The (100) surface of Ni4ZnAl (space group C2/m) (15.3 Å film) was studied in HSE, where its E_vac − EF equals 4.18 eV. A two-dimensional (2D) nanosheet of HfS2Se2Zr was studied in HSE, where its calculated largest gap near EF equals 1.577 eV and its calculated occupied-unoccupied gap equals 1.577 eV. A substitutional Na impurity at the Ca site (NaCa) (next to 4 Au and 3 Pt) in AuCa2Pt (space group Amm2, #38) (1/12 substitution) was studied in HSE12, where its average DOS within approximately ±0.4 eV of the Fermi level equals 0.283 states/eV per atom. Within HSEsol+SOC, the (110) surface of NbPt3Al2 (space group P4/mmm) (8.0 Å film) is found to have an E_vac − EF of 4.77 eV. Within HSEsol, the InNY2 (001) surface (space group Cmcm, #63) (7.2 Å thick film) is found to have an E_vac − EF of 3.04 eV. the LaPdPt2Si2 (10-10) surface (space group P-3m1, #164) (10.9 Å thick film) was studied in HSE, where its calculated Eg equals 0.00 eV. Ag5HfMg4 (space group P4/mmm, #123) was studied in SevenNet-l3i5 (machine-learned potential), where its formation enthalpy equals -0.18 eV per atom. Within GGA-PBEsol, a neutral Ti vacancy (site 1 of 2) in Ti4GaAlN2 (space group P-6m2) (32-atom cell) is found to have an average DOS within approximately ±0.4 eV of the Fermi level of 0.432 states/eV per atom. Within HSE, C5Hf2MoZr2 (space group R3m, #160) is found to have an average DOS within approximately ±0.4 eV of the Fermi level of 0.163 states/eV per atom. Within GGA-PBEsol, As3Au5Ba2 (space group P-4m2, #115) (remark: doubtful: it relaxed to a cell whose proportions differ from the given one's by over 8%) is found to have an average DOS within approximately ±0.4 eV of the Fermi level of 0.328 states/eV per atom. A substitutional S impurity at the Te site (STe) in CdI2-type HfTe2 (1/18 substitution) was studied in MACE-MPA-0 (machine-learned potential) (remark: doubtful: it includes the strain energy of another functional's geometry), where its substitution energy E_sub equals -1.03 eV. Within PET-OMAD-S (machine-learned potential), Nb6RhW (space group I4/mmm, #139) is found to have an elastic stiffness coefficient c44 of 44.88 GPa, an isotropic Poisson ratio (VRH) of 0.364, a polycrystalline longitudinal sound velocity of 4.889 km/s, a transverse wave speed cT in a polycrystalline solid of 2.257 km/s and a Debye temperature from elastic constants of 295.6 K. A substitutional Sb impurity at the Se site (SbSe) (site 7 of 7) in GeSSe7Sn3 (space group P3m1, #156) (1/28 substitution) was studied in r2SCAN+D3(BJ) (remark: doubtful), where its substitution energy E_sub equals 2.05 eV. Within HSE, the In5NP4 (11-20) surface (space group R3m, #160) (6.1 Å thick film) is found to have a calculated direct band gap of 1.537 eV. Within GGA-PBEsol, Co2Sn3 (space group P6_3/mmc, #194) is found to have a formation enthalpy of -0.09 eV per atom. Within MACE-MPA-0 (machine-learned potential), CaHgSn (space group P6_3mc, #186) is found to have a mean atomic volume of 26.8 Å³ per atom. AgO6Pt3 (space group Cmmm, #65) was studied in MACE-MPA-0 (machine-learned potential), where its mean atomic volume equals 12.1 Å³ per atom. the Ge2Lu2O7 (110) surface (space group C2/m, #12) (5.4 Å thick film) was studied in r²SCAN, where its surface energy σ equals 1.18 J m⁻². The (100) surface of Ta2Nb (space group I4/mmm) (11.5 Å film) was studied in HSE, where its average DOS within approximately ±0.2 eV of the Fermi level equals 0.816 states/eV per atom. Within HSE, the (010) surface of La3RuTe (space group C2/m) (6.5 Å film) (remark: doubtful: it includes the strain energy of another functional's geometry) is found to have a surface energy σ of 0.83 J m⁻². A substitutional As impurity at the N site (AsN) (next to 2 P) in wurtzite-derived Mg2N3P (1/18 substitution) was studied in DD-RSH-CAM, where its calculated largest gap near EF equals 4.670 eV and its calculated occupied-unoccupied gap equals 4.670 eV. In the lab, undoped Mg2N3P (Cmc21) shows a band gap of 5.0 eV (powder, diffuse reflectance). The (100) surface of Si2C (space group I-4m2) (9.7 Å film) was studied in MS0 (remark: doubtful: it includes the strain energy of another functional's geometry), where its surface energy σ equals 1.60 J m⁻². Within HSE, neutral P on the Rh site (PRh) in P2Rh2Sr (space group I4/mmm, #139) (25-atom supercell, elemental reference states) (remark: doubtful: it includes the strain energy of another functional's geometry) is found to have a formation enthalpy of 2.60 eV. Within LDA, the Ga3V (100) surface (space group I4/mmm, #139) (5.5 Å thick film) (remark: doubtful: the cell may not be fully relaxed) is found to have a net spin moment of 0.16 μ_B/atom. Within r²SCAN, a neutral Ge interstitial (Ge_i) in Ge5Si7 (space group P2, #3) (cell size N_atoms = 48) is found to have a max. displacement of host atoms of 0.154 Å. Within GGA-PBEsol, the Al2CGa (10-10) surface (space group P6_3/mmc, #194) (13.2 Å thick film) is found to have an E_vac − EF of 4.02 eV. A substitutional Pb impurity at the Ga site (PbGa) (site 2 of 4) in AsGa4In2P5 (space group P3m1, #156) (1/16 substitution) was studied in sX-LDA (remark: doubtful), where its net magnetic moment of the simulation cell (spin only) equals 0.000 μB and its max. atomic spin moment ms equals 0.000 μB. ScFe6Ge4 (space group R-3m) was studied in PET-OMat-S (machine-learned potential) (remark: not the ground state), where its Voigt–Reuss–Hill shear modulus equals 61.49 GPa, its Young's modulus (Voigt–Reuss–Hill average) equals 158.9 GPa, its elastic stiffness coefficient c11 equals 232.4 GPa, its elastic stiffness coefficient c12 equals 76.59 GPa, its elastic stiffness coefficient c13 equals 64.75 GPa and its elastic stiffness coefficient c33 equals 268.8 GPa. Within WC, Mg2PtSn (space group P4/mmm, #123) is found to have a calculated Eg of 0.00 eV. Within r2SCAN+D3(BJ), Sr3V2O5H2 (space group Immm) (remark: not the ground state; doubtful: it includes the strain energy of another functional's geometry) is found to have a formation enthalpy of -2.43 eV per atom. the Ag5Sc4Zr (110) surface (space group P4/mmm, #123) (7.1 Å thick film) was studied in r²SCAN, where its average DOS within approximately ±0.2 eV of the Fermi level equals 1.137 states/eV per atom. Within r2SCAN+D3(BJ), delta-NV is found to have a mean atomic volume of 8.5 Å³ per atom. Experimentally, it has a volume of 8.77 Å³/atom (diffraction).